Simulation summary

MgTaZn2 (space group Fm-3m) by BEEF-vdW => density of states N(E) averaged over approximately EF ± 0.2 eV 0.936 states/eV per atom, mean Fermi speed 3.194 10⁵ m/s, ħω_p (directional average) 4.853 eV, direction-averaged ρλ 8.123 10⁻¹⁶ Ω m²
Sc8In (space group I4/mmm) by HSE06 => density of states N(E) averaged over approximately EF ± 0.4 eV 1.206 states/eV per atom
Mo2AuC (space group R3m) by HSE12s => density of states N(E) averaged over approximately EF ± 0.2 eV 0.627 states/eV per atom, mean Fermi speed 3.694 10⁵ m/s
Heusler MgYZn2 by PBEsol => formation energy per atom -0.34 eV atom⁻¹
ordered AlP0.25As0.75 (space group R3m), under 4 GPa pressure by r²SCAN => calculated minimum direct band gap 2.564 eV
Sc2AlN3 (space group I4/mmm), under 1.5 GPa pressure by mBJ => calculated minimum direct band gap 1.355 eV
PdNiBr6 (space group R-3) by revTPSS (remark: not the ground state) => net magnetic moment μ 0.25 μB per atom
GeO2 (space group Ima2), -2% uniaxial strain parallel to [100] by PBEsol => atomic volume 19.4 A^3/atom [experimental value: unstrained GeO2 (P42/mnm): volume 9.21 Å³/atom (diffraction)]